DFT results

| Formula | Space group | experimental value | Theory | Remark | Result |
|---|---|---|---|---|---|
| Na₂VBr₂Cl₂ | Cmmm | - | r2SCAN+U+rVV10 | - | maximum local moment m_max 2.52 Bohr magnetons; μ0M 0.00 T; energy gain of the FM state over the most stable alternative spin configuration -5 meV per magnetic atom |
| HfCoSi | Pnma | - | r²SCAN | - | maximum local moment m_max 0.80 Bohr magnetons; μ0M 0.22 T; magnitude of the spin polarization at the Fermi level 16 %; energy gain of the FM state over the most stable alternative spin configuration 17 meV per magnetic atom |
| LaTcAsO | P4/nmm | - | r²SCAN | the magnetic order is undecided | maximum local moment m_max 0.74 Bohr magnetons; μ0M 0.12 T; magnitude of the spin polarization at the Fermi level 11 %; energy gain of the FM state over the most stable alternative spin configuration 0.1 meV per magnetic atom |
| TaSeS | P63mc | - | r2SCAN+D4 | the magnetic order is undecided | maximum local moment m_max 0.33 Bohr magnetons; μ0M 0.14 T; magnitude of the spin polarization at the Fermi level 48 %; energy gain of the FM state over the most stable alternative spin configuration 1 meV per magnetic atom |
| RbMn2PSe | I4mm | - | r2SCAN+rVV10 | - | maximum local moment m_max 3.88 Bohr magnetons; μ0M 0.00 T; energy gain of the FM state over the most stable alternative spin configuration -476 meV per magnetic atom |
| 3R-CuCrO₂ | - | ordered moment = 2.8 μB (for Cr, give or take 0.2, the largest moment of an elliptical helix, at 5 K, by neutron diffraction, on a single crystal) | r2SCAN+U | - | maximum local moment m_max 2.44 Bohr magnetons; μ0M 0.00 T; energy gain of the FM state over the most stable alternative spin configuration -6 meV per magnetic atom |
| BaPd₈P | Fm3̄m | - | r²SCAN | the magnetic order is undecided | maximum local moment m_max 0.07 Bohr magnetons; μ0M 0.03 T; magnitude of the spin polarization at the Fermi level 28 %; energy gain of the FM state over the most stable alternative spin configuration 0.0 meV per magnetic atom |
| LaFe₃O₆ | C2/m | - | r2SCAN+U | - | maximum local moment m_max 3.99 Bohr magnetons; μ0M 0.00 T; energy gain of the FM state over the most stable alternative spin configuration -2 meV per magnetic atom |
| Y₃RhP | Cmcm | - | r²SCAN | - | maximum local moment m_max 0.08 Bohr magnetons; μ0M 0.07 T; magnitude of the spin polarization at the Fermi level 19 %; energy gain of the FM state over the most stable alternative spin configuration 9 meV per magnetic atom |
| NaMnF3 | R3c | - | r2SCAN+U | - | maximum local moment m_max 4.24 Bohr magnetons; μ0M 0.00 T; energy gain of the FM state over the most stable alternative spin configuration -21 meV per magnetic atom |
| PuNi3-type ThFe₃ | - | saturation moment per atom = 1.03 μB (PuNi3 type, 0 K) | r²SCAN | - | maximum local moment m_max 2.74 Bohr magnetons; μ0M 1.16 T; magnitude of the spin polarization at the Fermi level 45 % |
| TlCuMnS₂ | I4̄m2 | - | r²SCAN | - | maximum local moment m_max 3.92 Bohr magnetons; μ0M 0.00 T; energy gain of the FM state over the most stable alternative spin configuration -177 meV per magnetic atom |
| La₅CuBi₃ | P6₃/mcm | - | r2SCAN+rVV10 | - | maximum local moment m_max 0.31 Bohr magnetons; μ0M 0.11 T; magnitude of the spin polarization at the Fermi level 4 %; energy gain of the FM state over the most stable alternative spin configuration 10 meV per magnetic atom |
| CaLaAgCd | P4mm | - | r²SCAN | the magnetic order is undecided | maximum local moment m_max 0.08 Bohr magnetons; μ0M 0.02 T; magnitude of the spin polarization at the Fermi level 17 %; energy gain of the FM state over the most stable alternative spin configuration 2 meV per magnetic atom |
| Li₉Y | P4/nmm | - | r²SCAN | the magnetic order is undecided | maximum local moment m_max 0.33 Bohr magnetons; μ0M 0.03 T; magnitude of the spin polarization at the Fermi level 4 %; energy gain of the FM state over the most stable alternative spin configuration 1 meV per magnetic atom |
| BaMgGa | Pnma | - | r²SCAN | the magnetic order is undecided | maximum local moment m_max 0.07 Bohr magnetons; μ0M 0.04 T; magnitude of the spin polarization at the Fermi level 26 % |